Simulation summary

Compound, Symmetry, Case, lab value, Method, Remark, Atomic volume [Å³/atom]
ordered In0.75Ga0.25Te0.25Se0.75, No. 156, -, -, optB88-vdW, -, 31
BC2N, No. 25, -1.5% biaxial strain in the (100) plane, -, GGA-PBE, -, 6
Tl5Te3, No. 140, -2% biaxial strain in the (100) plane, unstrained Tl5Te3 (I4/mcm): volume 31.37 Å³/atom (diffraction), GGA-PBEsol, -, 30
NbRuPb2O6, No. 87, -, -, MACE-MPA-0 (machine-learned potential), -, 13
cubic BiLi3, No. 225, -2.25% uniaxial strain along [111], -, PBE+D3(BJ), -, 17
2H-AlCuO2, No. 194, +2.4% biaxial strain in the (0001) plane, unstrained AlCuO2 (P63/mmc): volume 9.99 Å³/atom (diffraction), r2SCAN meta-GGA, -, 10
Al7Ru2Nb3, No. 69, -1% biaxial strain in the (100) plane, -, GGA-PBEsol, -, 15
Y3GaSc2N6, No. 8, -, -, PET-MAD-S 1.6+D3(BJ) (machine-learned potential), -, 13
BaCaNI, Pmm2, at 4 GPa, -, GGA-PBE, -, 31
B31 NiSi, -, +0.5% uniaxial strain along [010], unstrained NiSi (Pnma): volume 12.09 Å³/atom (diffraction), GFN1-xTB (tight binding), doubtful: it relaxed to a cell whose proportions differ from the given one's by over 8%, 14
NaLa2FeO6, R-3, -, -, DFT-LDA, -, 12
cubic perovskite CoKF3, -, -, volume 13.49 Å³/atom (diffraction), GGA-PBE, -, 14
GeSn8C, No. 44, -, -, GGA-PBE, -, 31
ordered W0.5Mo0.5N, No. 156, P3m1 order with 6% unlike pairs, -, GGA-PBEsol, -, 10
wurtzite InN, -, +1.5% biaxial strain in the (0001) plane, unstrained InN (P63mc): volume 15.39 Å³/atom (diffraction), GFN1-xTB (tight binding), -, 18
TiRh3, Pm-3m, -, volume 13.96 Å³/atom (diffraction), GGA-PBE, -, 14
Ni6PtMn, No. 123, -1% uniaxial strain along [110], -, MACE-MPA-0 (machine-learned potential), -, 12
3C-SiC, F-43m, +3% uniaxial strain along [110], unstrained SiC (F-43m): volume 10.35 Å³/atom (diffraction), GGA-PBEsol, -, 11
PbRh6Ge, No. 187, -, -, GGA-PBE, -, 15
GaAlCdS4, No. 82, -3% biaxial strain in the (110) plane, -, GGA-PBEsol, -, 21
Ag3GdSi2, No. 191, -, -, MACE-MPA-0 (machine-learned potential), -, 19
FeLaSe3, No. 221, -, -, GGA-PBE, -, 23
monoclinic WO3, No. 14, -0.8% biaxial strain in the (001) plane, unstrained WO3 (P21/c): volume 13.22 Å³/atom (diffraction), PET-OMat-S (machine-learned potential), doubtful, 14
Cd2Cu2N, No. 123, at 1.5 GPa, -, GGA-PBE, -, 16
Al5CuW2, No. 123, -0.8% biaxial strain in the (110) plane, -, PET-MAD-S 1.6 (machine-learned potential), -, 14
Ga2In4P3Sb3, No. 8, -1.6% biaxial strain in the (001) plane, -, DFT-LDA, -, 27
Ca4Al6O13, I-43m, -, volume 15.12 Å³/atom (diffraction), PET-MAD-S 1.6 (machine-learned potential), -, 15
In3Cu5O4, Pm, -, -, GGA-PBEsol, -, 15
ordered In0.5Ga0.25Al0.25As, No. 156, -, -, GGA-PBE, -, 27
Ni3Pd2RuSi3, No. 38, -, -, GGA-PBEsol, -, 12
Y2GeSiO7, Cm, -, -, MACE-MPA-0 (machine-learned potential), -, 14
RuRh, R-3m, -2.25% biaxial strain in the (11-20) plane, -, PET-OMat-S (machine-learned potential), -, 13